Simulation summary

Compound  Symmetry  Case  Functional  Result  experiment
tetragonal HgPbP₂ (mercury lead phosphide)  I4̄2d, no. 122  -  r²SCAN  E_f 0.16 eV per atom  -
tetragonal Y₈Ru₄N₃ (yttrium ruthenium nitride)  P4mm, no. 99  -  r2SCAN+rVV10  net transport spin polarization along the majority-spin direction -19 %; Fermi velocity (RMS average) 3.27 10⁵ m/s; minimum plasma frequency over all directions 0.68 eV; ρ × λ 26.9 10⁻¹⁶ Ω m²; product of bulk resistivity and mean free path along the most favourable axis 18.6 10⁻¹⁶ Ω m²; ρλ figure of merit along the least favorable axis 256.1 10⁻¹⁶ Ω m²  -
orthorhombic calcium chloride (CaCl₂)  Pbcn, no. 60  -  r²SCAN  ε_elec from r2SCAN 2.72  -
scheelite strontium tungstate  I4₁/a, no. 88  -  a calculation of effective masses (r2SCAN on HSE06's structure, without spin-orbit coupling)  mean hole effective mass mh* 3.70 m0; electron DOS mass 3.51 m0; effective electron mass mn* in the direction of lowest mass 2.33 m0; heaviest principal electron mass 9.37 m0; splitting between the lowest and next conduction bands at the conduction band minimum 0.36 eV; valence-band DOS effective mass 6.82 m0  -
trigonal GaGeSe  P3̄m1, no. 164  -  optB86b-vdW  average volume per atom 24.6 Å3/atom  -
Hg2SO4  C2/c  -  HSE06  theoretical smallest direct band-gap energy Eg,dir 4.21 eV  -
orthorhombic Li₂Ca₂(CO₃)₃  Amm2, no. 38  -  r²SCAN  ρ 2.48 g/cm³; E_hull (compound itself excluded from the hull) 28 meV per atom; atomization energy per atom 5.74 eV per atom  -
orthorhombic KNaTe (potassium sodium telluride)  Pnma, no. 62  temperature: 300  Boltzmann equation in PET-MAD, on a structure that the potential relaxed and DFT didn't  MLIP-BTE ⟨κ_lat⟩ at 300 K 1.24 W m-1 K-1; largest principal value of the lattice thermal conductivity tensor at 300 K (machine learning interatomic potential, phonon BTE) 1.43 W m-1 K-1; smallest principal value of the MLIP-based BTE lattice thermal conductivity tensor at 300 K 1.13 W m-1 K-1; κL,max/κL,min at 300 K (MLIP, BTE) 1.27; average lattice thermal conductivity without isotope scattering at 300 K from the Boltzmann transport equation with a machine-learned interatomic potential 1.25 W m-1 K-1; avg. phonon linewidth/frequency (300 K, BTE, ML potential) 3.0 %  -
tetragonal GaGe₃Si₆  I4̄m2, no. 119  treated as non-magnetic  r²SCAN  average volume per atom 21.2 Å3/atom  -
orthorhombic Sr₂Rh₄IrB₄ (strontium rhodium iridium boride)  Fmmm, no. 69  -  anisotropic Eliashberg theory in r2SCAN  anisotropic Migdal–Eliashberg critical temperature Tc calculated with r²SCAN 5.6 K  -
orthorhombic Pd₂PtSe₂Br₂  Immm, no. 71  -  HSE06  theoretical smallest direct band-gap energy Eg,dir 1.42 eV  -
hexagonal PrPd₆Si₄ (praseodymium palladium silicide)  P6̄m2, no. 187  (303̄1) surface  r²SCAN  E_surf 1.33 J/m²  -
orthorhombic SrCaGe (strontium calcium germanide)  Pnma, no. 62  -  HSE06  theoretical energy band gap 0.85 eV  -
monoclinic PbLaYO₂ (lead lanthanum yttrium oxide)  C2/m, no. 12  -  r2SCAN+rVV10  E_f -2.83 eV per atom  -
Sc3Ni2As3  Imm2  -  r2SCAN+rVV10  theoretical energy band gap 0.00 eV  -
rock-salt tantalum carbide  Fm3̄m, no. 225  -  GGA-PBEsol  Allen–Dynes log-average phonon frequency (SOC included) 22.6 meV; λL (clean limit, with SOC) 32 nm; ξ0 (clean limit, with SOC) 91 nm; superconducting gap anisotropy on the Fermi surface including spin-orbit coupling 25 %; λ⟨ω²⟩ with SOC 1196 meV²  -
tetragonal AgTmS₂ (silver thulium sulfide)  I4₁md, no. 109  -  r2SCAN+rVV10  ρ 6.76 g/cm³; E_hull (compound itself excluded from the hull) 14 meV per atom  -
Sr3O2I2  C2/m  -  r2SCAN+rVV10  ρ 4.67 g/cm³; E_hull (compound itself excluded from the hull) 48 meV per atom; atomization energy per atom 4.62 eV per atom  -
orthorhombic PaFeC₂ (protactinium iron carbide)  Amm2, no. 38  -  r²SCAN  average volume per atom 12.2 Å3/atom  -
tetragonal Zr₇Sn intermetallic  P4/mmm, no. 123  -  r²SCAN  E_f -0.16 eV per atom  -
tetragonal TlFeS₂ (thallium iron sulfide)  P4₂/mmc, no. 131  -  r2SCAN+rVV10  ρ 6.08 g/cm³; E_hull (compound itself excluded from the hull) 38 meV per atom; atomization energy per atom 3.88 eV per atom  TlFeS2 (raguinite): density 6.4 g/cm³ (measured specific gravity)
cubic LiAgGa₂ intermetallic  Fm3̄m, no. 225  -  r²SCAN  average volume per atom 16.1 Å3/atom  -
I-Cu2WS4  I-42m  -  r²SCAN  ρ 5.01 g/cm³; atomization energy per atom 4.41 eV per atom; density of states at the Fermi level 0.013 per eV per atom  -
orthorhombic BaSn₂Te₂S  Imm2, no. 44  start: r²SCAN  G0W0@r2SCAN  smallest direct quasiparticle gap from G0W0 on top of r2SCAN 0.84 eV; direct QP gap minus fundamental QP gap (G_0W_0 from r2SCAN) 0.00 eV  -
cubic ThTaN₃ (thorium tantalum nitride)  Pm3̄m, no. 221  -  r2SCAN+rVV10  average volume per atom 13.2 Å3/atom  -
orthorhombic Hf₅SbTe₄  Amm2, no. 38  -  r2SCAN with spin-orbit coupling  r2SCAN mean spin splitting at EF 88 meV  -
monoclinic RbBr₂ (rubidium bromide)  C2/m, no. 12  -  r²SCAN  optical permittivity ε_opt 3.39  -
monoclinic zinc selenite (ZnSeO₃)  P2₁/c, no. 14  -  GGA-PBEsol  average volume per atom 13.3 Å3/atom  ZnSeO3 (Pbca): volume 13.40 Å³/atom (diffraction)
tetragonal Lu₅YPd₄ intermetallic  P4/mmm, no. 123  -  a learned potential, on a structure that the potential relaxed and DFT didn't  equilibrium volume V0 from ML force field relaxation only (no DFT relaxation) 21.93 Å3/atom; formation energy from a machine-learning potential on its own relaxed structure without DFT relaxation -0.761 eV per atom; energy relative to competing phases from a machine-learning potential, on a geometry optimized with the potential but not with DFT 27 meV per atom  -
tetragonal Y₂ON  I4₁/amd, no. 141  -  isotropic Eliashberg theory in r2SCAN  r2SCAN superconducting transition temperature from isotropic Eliashberg theory 0.9 K  -
Sm2ZnGe2  P4/mbm  -  a learned potential, Reuss's bound at 300 K, on a structure that the potential relaxed and DFT didn't  Reuss bulk modulus at 300 K from a machine-learning interatomic potential 69.2 GPa  -
rhombohedral YAgTe₂ (yttrium silver telluride)  R3̄m, no. 166  -  r2SCAN+rVV10  average volume per atom 28.9 Å3/atom  -